DFT results

compound, space group, theory, result, measured
cotunnite-type CaH2, Pnma, vdW-DF3-opt2, lattice parameter a 5.832 angstrom; unit-cell parameter b 3.529 angstrom; c 6.717 angstrom, "a = 5.945, b = 3.592, c = 6.805 Å (powder X-ray diffraction, on the paper's own axes)"
β-FeB, Pnma, r2SCAN+D3, cell volume per atom 8.0 A^3/atom, "volume = 8.23 Å³/atom (300 K, diffraction)"